orthorhombic TiOCl (titanium(III) oxychloride) (Pmmn)
functional: PBE0
theoretical E_g: 3.1 eV
observed: band gap 2.0 eV (orthorhombic FeOCl type, optical spectroscopy)

orthorhombic perovskite strontium zirconate (Pnma)
functional: revPBE
theoretical E_g: 3.7 eV

chalcopyrite copper gallium sulfide, on the r2SCAN structure
functional: HSE06 with spin-orbit coupling
theoretical E_g: 2.1 eV
observed: band gap 2.44 eV (chalcopyrite)

β-ferrous sulfate
functional: BLYP
theoretical E_g: 0.3 eV

monoclinic Ba2V4Te3O18 (C2/c), on the r2SCAN structure
functional: TASK
theoretical E_g: 3.5 eV

monoclinic Cs2Hg3I8 (Cm)
functional: DFT-HSE06
remark: it relaxed far from the starting structure
theoretical E_g: 2.8 eV

kesterite CZTS
functional: LAK
theoretical E_g: 0.6 eV

tetragonal ThOSe (thorium oxyselenide) (P4/nmm)
functional: optB86b-vdW
theoretical E_g: 0.8 eV
observed: band gap 1.65 eV (single crystal, single-crystal optical absorption)

Td-tungsten ditelluride
functional: HSE06, corrected for spin-orbit coupling
theoretical E_g: 0.0 eV
observed: WTe2 (1T' monolayer, Pmn21): band gap 0.06 eV (monolayer, film, doped, ARPES)

tetragonal yttrium phosphate
functional: HSEsol
theoretical E_g: 7.9 eV
observed: optical gap 8.55 eV (powder, 7 K, exciton peak in VUV luminescence excitation spectrum)

åkermanite (dicalcium magnesium disilicate)
functional: DFT-PBEsol
theoretical E_g: 4.5 eV
observed: optical gap 7.0 eV (roughly, between 10 K and room temperature, from the excitation spectra of Eu²⁺)

orthorhombic aluminum tungstate
functional: optB86b-vdW
theoretical E_g: 4.5 eV

cubic Y3Fe5O12 (YIG) (Ia-3d), on the r2SCAN+U structure
functional: r2SCAN0
theoretical E_g: 4.6 eV
observed: band gap 3.0 eV

FeO (Fm-3m), on the r2SCAN+U structure
functional: HISS
theoretical E_g: 3.8 eV

tetragonal Tl4PbTe3 (I4/mcm), on the r2SCAN+rVV10 structure
functional: r2SCANh
theoretical E_g: 0.7 eV
observed: band gap 0.19 eV (tetragonal, single crystal, ellipsometry / UV-vis diffuse reflectance)

orthorhombic Bi2ZnB2O7 (bismuth zinc oxyborate) (Pba2), on the r2SCAN structure
functional: B3LYP
theoretical E_g: 4.2 eV
observed: Bi2ZnB2O7 (phase not stated): band gap 3.03 eV

orthorhombic Na2SiO3 (sodium metasilicate) (Cmc2_1)
functional: rev-vdW-DF2
theoretical E_g: 3.9 eV

alpha-magnesium hydride (P4_2/mnm)
functional: vdW-DF3-opt2
theoretical E_g: 3.8 eV

orthorhombic Cs2CuNbSe4 (Fddd)
functional: RPBE
theoretical E_g: 1.7 eV

orthorhombic BaNiF4 (barium nickel fluoride) (Cmc2_1)
functional: r2SCANh
theoretical E_g: 5.2 eV

K3CdB5O10 (P21/c)
functional: optB88-vdW
theoretical E_g: 3.9 eV

willemite-type zinc germanate, on the r2SCAN structure
functional: an optimally tuned hybrid with spin-orbit coupling
theoretical E_g: 5.3 eV
observed: band gap 4.68 eV

cotunnite-type barium hydride
functional: DFT-HSE06
theoretical E_g: 3.9 eV

marcasite-type ruthenium diarsenide (Pnnm)
functional: SCAN
theoretical E_g: 0.6 eV
observed: band gap 0.69 eV (powder, temperature-dependent resistivity)

monoclinic Tl3CuNb2Se12 (P2_1/c)
functional: DFT-PBEsol
theoretical E_g: 0.8 eV

rock-salt dysprosium arsenide
functional: BEEF-vdW
remark: 4f levels left out
theoretical E_g: 0.0 eV

magnesite (magnesium carbonate) (R-3c)
functional: HSEsol
theoretical E_g: 7.2 eV

hexagonal lanthanum oxysulfide (P-3m1)
functional: DFT (LDA)
theoretical E_g: 2.9 eV

Pb4Ga4GeS12 (P-421c)
functional: DFT-r2SCAN
theoretical E_g: 2.7 eV
observed: band gap 2.35 eV (optical spectrum)

CaSnSiO5 (C2/c)
functional: HSEsol
theoretical E_g: 5.5 eV

rhombohedral LuFe2O4 (R-3m)
functional: HSEsol
theoretical E_g: 1.4 eV
observed: band gap 0.5 eV (optical spectroscopy)

triclinic K2Au2SnS4 (P-1)
functional: r2SCANh
theoretical E_g: 2.7 eV
observed: band gap 2.75 eV (triclinic)